Calculated properties

cubic titanium monocarbide | r2SCAN | shear modulus G 193 GPa | E 466 GPa [lab value: shear modulus 182 GPa (isotropic average of measured elastic constants), Young's modulus 462 GPa (298 K)]
(100) tetragonal Mn2Ga5 surface in No. 127 | r2SCAN | surface formation energy 1.03 J/m^2
(20-21) hexagonal Hf2Au surface in No. 194 | r2SCAN | WF 4.10 eV
HfCo3B2 in P6/mmm, (10-10) surface, no spin | r2SCAN | surface formation energy 2.83 J/m^2